Simulation summary

GLLB-SC gives Ga₃PAs₂ (Cc, monoclinic) a calculated direct gap Eg,dir of 1.612 eV. HSEsol predicts that Ca₃Zn₆As₃BiP₂ (P31m, trigonal) (-1.6% uniaxial strain parallel to [112̄0]) has a calculated direct gap Eg,dir of 1.084 eV. PBE predicts that ordered Cd₀.₂₅Zn₀.₇₅O (P3m1, trigonal) (-1.5% (0001) biaxial strain) (remark: doubtful: the gap is so narrow that the bands may be crossed or inverted) has a calculated direct gap Eg,dir of 0.138 eV. Measurements on Cd0.25Zn0.75O (alloy, P63mc) find a band gap of 2.46 eV (film, near-band-edge luminescence). PBEsol predicts that ordered Mg₀.₅Cd₀.₅S (R3m, rhombohedral) (-2% (0001) biaxial strain) has a calculated direct gap Eg,dir of 1.819 eV. r2SCAN predicts that Sr₂SnPbO₆ (Pmm2, orthorhombic) has a calculated direct gap Eg,dir of 1.196 eV. HSE06@PBE gives Hf₂ZrS₅Se (P3m1, trigonal) (-1.5% (0001) biaxial strain) a calculated direct gap Eg,dir of 2.112 eV. HSE06@PBE predicts that PbSiN₂ (P3m1, trigonal) (biaxially strained by +1% in the (0001) plane, cell otherwise fixed) has a calculated direct gap Eg,dir of 1.981 eV. PBEsol gives RbAsF₆ (rubidium hexafluoroarsenate) (R3̄, rhombohedral) a calculated direct gap Eg,dir of 5.417 eV.